Computed values

Crystal & Space group & System & observed & Functional & Remark & Static k value \\
\hline
CuAu-ordered Ga0.5Al0.5As & P-4m2, No. 115 & under biaxial strain of +2% in the (001) plane, other dimensions fixed & - & DFT (PBE) & doubtful & 16.2 \\
CdI2-type MgBr2 & P-3m1 & +1% biaxial strain in the (0001) plane & - & PBE+D3(BJ) & - & 6.3 \\
GeZrO4 & Cmmm, No. 65 & - & - & DFT (PBEsol) & - & 24.4 \\
rhombohedral TiBaO3 & - & - & static permittivity = 500 (trigonal perovskite, 173 to 203 K, approximate, below 100 MHz) & DFT (PBE) & - & 31.5 \\
alpha-Ga2O3 & - & +1.2% equibiaxial strain in (0001) & Ga2O3 (alpha, corundum, R-3c): static permittivity = 18.01 (film, along c, 300 K, infrared ellipsometry with LST relation) & DFT (PBEsol) & - & 15.8 \\
Na3ClI2 & P-3m1, No. 164 & +1.5% equibiaxial strain in (0001) & - & DFT (PBE) & - & 8.8 \\
vacancy-ordered double perovskite PtCs2Cl6 & - & - & - & DFT (PBEsol) & - & 5.7 \\
antifluorite K2S & - & - & - & DFT-LDA & - & 5.8 \\
ordered Sn0.5Si0.5C & P-4m2, No. 115 & - & - & DFT (PBE) & - & 12.5 \\
KAsF6 & R-3 & - & - & DFT (PBE) & - & 3.9 \\
NiK2Cl4 & P4/mmm, No. 123 & - & - & DFT (PBEsol) & doubtful & 5.0 \\
B1 KF & - & +3.6% equibiaxial strain in (111) & unstrained KF (Fm-3m): static permittivity = 5.5 (table mostly at 300 K) & DFT (PBE) & - & 7.3 \\